{"formula": "BaSiF6", "sg": "R-3m", "case": "+2% uniaxial strain along [0001]", "xc": "HISS", "remark": "without LO-TO splitting", "highest phonon wavenumber at q = 0 (without LO–TO splitting) [cm⁻¹]": 733}
{"formula": "Ba4PBiO", "sg": "I4mm", "case": "+0.75% shear strain between [100] and [001]", "xc": "DFT-HSE06", "remark": "without LO-TO splitting", "highest phonon wavenumber at q = 0 (without LO–TO splitting) [cm⁻¹]": 285}
{"formula": "ordered In0.5Al0.5P0.5As0.5", "sg": "Pmm2", "case": "on the lattice of InGaPAs", "xc": "DFT-r2SCAN", "remark": "without LO-TO splitting", "highest phonon wavenumber at q = 0 (without LO–TO splitting) [cm⁻¹]": 415}
{"formula": "thortveitite-type In2Si2O7", "case": "-2.4% uniaxial strain along [010]", "xc": "DFT-PBEsol", "remark": "without LO-TO splitting", "highest phonon wavenumber at q = 0 (without LO–TO splitting) [cm⁻¹]": 1115, "experimental value": "unstrained In2Si2O7 (C2/m): highest zone-centre phonon = 1175 cm⁻¹ (infrared spectroscopy)"}
{"formula": "InAl3N3P", "sg": "Amm2", "case": "on the lattice of GaAl3N3P", "xc": "DFT-HSE06", "remark": "without LO-TO splitting", "highest phonon wavenumber at q = 0 (without LO–TO splitting) [cm⁻¹]": 653}
{"formula": "InGaMgO4", "sg": "Imma", "xc": "DFT-PBEsol", "remark": "without LO-TO splitting", "highest phonon wavenumber at q = 0 (without LO–TO splitting) [cm⁻¹]": 626}
{"formula": "ordered GaP0.2As0.6Sb0.2", "sg": "Imm2", "xc": "PET-MAD-S 1.6+D3(BJ) (machine-learned potential)", "remark": "without LO-TO splitting", "highest phonon wavenumber at q = 0 (without LO–TO splitting) [cm⁻¹]": 350}
{"formula": "SrSnHgO2Cl2", "sg": "Cm", "xc": "DFT-r2SCAN", "remark": "without LO-TO splitting", "highest phonon wavenumber at q = 0 (without LO–TO splitting) [cm⁻¹]": 558}
{"formula": "AuTlSe2", "sg": "C2", "xc": "DFT-PBEsol", "remark": "without LO-TO splitting", "highest phonon wavenumber at q = 0 (without LO–TO splitting) [cm⁻¹]": 193}
{"formula": "CaBe2As2", "sg": "P-3m1", "xc": "DFT (LDA)", "remark": "without LO-TO splitting", "highest phonon wavenumber at q = 0 (without LO–TO splitting) [cm⁻¹]": 474}
{"formula": "Al3PAs2", "sg": "Imm2", "case": "-1.5% biaxial strain in the (001) plane", "xc": "DFT-PBEsol", "remark": "without LO-TO splitting", "highest phonon wavenumber at q = 0 (without LO–TO splitting) [cm⁻¹]": 425}
{"formula": "LiSb3O4Cl2", "sg": "Amm2", "case": "+1% biaxial strain in the (100) plane", "xc": "MACE-MPA-0 (machine-learned potential)", "remark": "without LO-TO splitting", "highest phonon wavenumber at q = 0 (without LO–TO splitting) [cm⁻¹]": 549}